{"formula": "HfN2Zn(11-20) surface", "sg": "P3m1, #156", "case": "atoms: as cut, against: water", "xc": "r²SCAN+rVV10", "semilocal ionisation energy [eV]": 4.75, "semilocal electron affinity [eV]": 2.13}
{"formula": "TlInO2", "sg": "R32", "xc": "r²SCAN+rVV10", "volume [Å³/atom]": 18.4}
{"formula": "Ir2PRu2Si3", "sg": "P2_1/c, #14", "xc": "r2SCAN", "shear modulus [GPa]": 119, "Young's modulus [GPa]": 307}
{"formula": "BiCLa3", "sg": "Pnma, #62", "xc": "r2SCAN", "formation energy [eV/atom]": -0.66}
{"formula": "AlCu2Ni", "sg": "F-43m, #216", "xc": "r2SCAN", "density [g/cm³]": 7.58, "energy above competing phases [meV/atom]": 69, "cohesive energy [eV/atom]": 4.28, "states at Fermi level [per eV per atom]": 0.38}
{"formula": "Ge2Rb2Se5", "sg": "I-42m, #121", "xc": "r²SCAN+rVV10", "net magnetic moment [μB/atom]": 0.00}
{"formula": "SeW(11-20) surface", "sg": "P6_3/m, #176", "xc": "r2SCAN", "surface energy [J/m2]": 0.05}
{"formula": "CaCs2La2O13Ti4", "sg": "Cmc2_1, #36", "xc": "r2SCAN", "density [g/cm³]": 5.35, "energy above competing phases [meV/atom]": 0, "cohesive energy [eV/atom]": 6.37}
{"formula": "Na2O10Sr4", "sg": "C2/c, #15", "xc": "r2SCAN", "formation energy [eV/atom]": -1.86}
{"formula": "O6Ra4Ti", "sg": "I4/mmm, #139", "xc": "r2SCAN", "volume [Å³/atom]": 18.9}
{"formula": "ordered Mg0.4Cd0.2Zn0.4S", "sg": "Pm, #6", "case": "carriers: holes", "xc": "HSE06", "remark": "or more", "hole mass in HSE06, in the heaviest direction [mₑ]": 50}
{"formula": "CsCl-type AlIr(1 0 0) surface", "xc": "learned potential, on a structure that it relaxed and DFT didn't", "adsorption energy of CO by a learned potential, on a structure that it relaxed and DFT didn't [eV]": -1.03}
{"formula": "TiV9O25", "sg": "P21/m", "xc": "r²SCAN+U", "volume [Å³/atom]": 12.5}
{"formula": "RuSe8Ti4", "sg": "P-3m1, #164", "xc": "r2SCAN", "volume [Å³/atom]": 20.4}
{"formula": "BaLa2O4", "sg": "P21/m", "xc": "r2SCAN", "bulk modulus [GPa]": 58}
{"formula": "Be2Na3P3Zn", "sg": "P-62m, #189", "xc": "the study of doping limits (r²SCAN, against HSE06's band edges)", "p-type doping limit above the valence-band top [eV]": -0.43, "n-type doping limit below the conduction-band bottom [eV]": -0.94, "higher doping limit [eV]": -0.43}
{"formula": "SSiSr4Te", "sg": "I2_12_12_1, #24", "xc": "r²SCAN+rVV10", "shear modulus [GPa]": 19, "Young's modulus [GPa]": 48}
{"formula": "ordered Hg0.45Cd0.45Zn0.1Te0.2S0.8", "sg": "P-4, #81", "case": "neutral Hg-site vacancy (V_Hg)", "xc": "r²SCAN+rVV10", "change of the net moment by a vacancy [μB]": 0.00}
{"formula": "Hf3O8Si", "sg": "I-42m, #121", "xc": "an optimally tuned hybrid (PBE-based)", "tuned share of exact exchange at short range [%]": 26.8, "spread of the Wannier function that it's tuned on [Å²]": 1.11}
{"formula": "Al6Lu5O18Sc", "sg": "Pmc2_1, #26", "case": "H interstitial defect (H_i)", "xc": "r2SCAN", "binding energy of one added H atom [eV]": -3.42, "volume that one added H atom takes up [Å³]": 5.2, "change of the cell's net moment with one H atom added [μB]": 1}
{"formula": "CdGa2Se4", "sg": "R3", "xc": "r²SCAN with spin-orbit coupling", "overall share of the valence edge's spins on one axis in r2SCAN [%]": 50, "spin splitting at the conduction edge in r2SCAN [meV]": 0.000, "linear coefficient of the conduction edge's spin splitting in r2SCAN [eV Å]": 0.05, "share of Rashba's pattern in the conduction edge's spins in r2SCAN [%]": 0.00, "valley splitting of the valence edge in r2SCAN [meV]": 0.000}
{"formula": "AlGa2P3(0 1 0) surface", "sg": "Cmc2_1, #36", "xc": "r2SCAN", "surface energy [J/m2]": 0.83}
{"formula": "Ca3O5Si", "sg": "P4/ncc, #130", "experimental value": "Ca3O5Si (Cm): volume = 13.36 Å³/atom (diffraction)", "xc": "r2SCAN", "volume [Å³/atom]": 13.2}
{"formula": "KGaSe2", "sg": "C2/c", "xc": "HSE06", "calculated band gap [eV]": 2.88}